Within r2SCAN+rVV10, (N$_2$O)(Br$_2$) [P2$_1$] is found to have a density of 2.99 g/cm³ and a cohesive energy of 3.01 eV/atom.

Within r2SCAN, Ta2WMoC3 [R3m] (no spin) is found to have a bulk modulus of 315 GPa.

BaCuVSe4 [Ama2] was studied in r2SCAN+rVV10, where its magnetic moment equals 0.00 μB/atom.

Within r2SCAN+rVV10, TiMn$_2$Rh$_4$Sb$_3$ [Imm2] is found to have a formation energy of -0.62 eV/atom.

Within PBE against the same mixture, U$_2$Co$_5$B$_4$ [Fmmm] (compare: mixture) is found to have an energy in PBE above the mixture of its competing phases of 57 meV per atom.

TiP$_2$O$_6$ [R$\bar{3}$] was studied in r2SCAN+rVV10, where its formation energy equals -2.62 eV/atom.

TlAlI$_4$ [I$\bar{4}$2m] was studied in PBE, where its volume equals 48.4 Å³/atom.

Within r2SCAN, Ti3PdPt2Sn3 [P3m1] is found to have a magnetic moment of 0.00 μB/atom.

Within r2SCAN, C15 EuPd$_2$ is found to have a largest atomic moment of 6.87 μB, a magnetisation of 1.41 T, a size of the spin polarisation at Fermi level of 80 % and a lead of parallel spins over the best other order of 32 meV per magnetic atom. When EuPd2 (Fd-3m) is measured, the ordered moment is 7 μB (single crystal, for Eu, magnetization) and the net moment is 2.33 μB/atom (by magnetisation measurements, on a single crystal).

CsInSe$_2$ [Immm] was studied in r2SCANh, where its calculated band gap equals 2.78 eV. Experiment gives CsInSe2 (phase not stated) a band gap of 2.81 eV.

Tl2AgCuF6 [Fm-3m] was studied in r2SCANh, where its magnetic moment equals 0.00 μB/atom.

silver fluoborate (AgBF$_4$) [I4$_1$/a] was studied in PBE, where its magnetic moment equals 0.00 μB/atom.

lithium metatitanate (Li$_2$TiO$_3$) [Immm] was studied in the learned potential PET-MAD, at its own relaxed structure and not DFT's, where its volume by a learned potential equals 8.54 Å³ per atom, its formation energy by a learned potential equals -2.940 eV per atom and its energy above rivals by a learned potential equals 18 meV per atom. In experiments on Li2TiO3 (C2/c), the volume is 8.86 Å³/atom (diffraction) and the formation enthalpy is -1670.7 kJ/mol (298.15 K).

Within PBE+U, CsTlMnCl6 [F-43m] is found to have a largest atomic moment of 4.46 μB, a magnetisation of 0.00 T, a size of the spin polarisation at Fermi level of 0.0 % and a lead of parallel spins over the best other order of -32 meV per magnetic atom.

γ-palladous chloride was studied in r2SCAN+rVV10, where its density equals 4.53 g/cm³, its energy above competing phases equals -124 meV/atom and its cohesive energy equals 3.07 eV/atom. As measured, PdCl2 (phase not stated) has a density of 4 g/cm³ (291 K) and a cohesive energy of 2.83 eV per atom (heats of formation).

lanthanum orthoborate (LaBO$_3$) [R$\bar{3}$c] was studied in r2SCAN, where its volume equals 14.0 Å³/atom. Experiment gives LaBO3 (Pnma) a volume of 12.39 Å³/atom (296 K, diffraction).

Within PBE, LiCuAl$_2$ [Fm$\bar{3}$m] is found to have a formation energy of -0.20 eV/atom.

Within PBE, samarium(III) nitride (SmN) [Fm$\bar{3}$m] (remark: 4f moments left out) is found to have a magnetic moment of 0.00 μB/atom. Measurements on it find a net moment of 0.0175 μB/atom (roughly, with spin and orbital parts nearly cancelling).

Within r2SCAN, Cs2HgZrF6 [Fm-3m] is found to have a density of 4.58 g/cm³ and a cohesive energy of 4.49 eV/atom.

K$_2$PtP$_2$ [Cmcm] was studied in r2SCAN, where its volume equals 26.4 Å³/atom.

Within r2SCAN, AuMo$_3$SeI$_5$ [P$\bar{1}$] (spin polarisation off) is found to have a volume of 40.4 Å³/atom.

Rb2Sb3 [Fmmm] was studied in r2SCAN+rVV10, where its formation energy equals -0.46 eV/atom.

Within r2SCANh, LiBaIn$_3$N$_4$ [Cm] is found to have a volume of 15.4 Å³/atom.

HgBe$_4$S$_5$ [I$\bar{4}$] was studied in r2SCAN+rVV10, where its formation energy equals -0.99 eV/atom.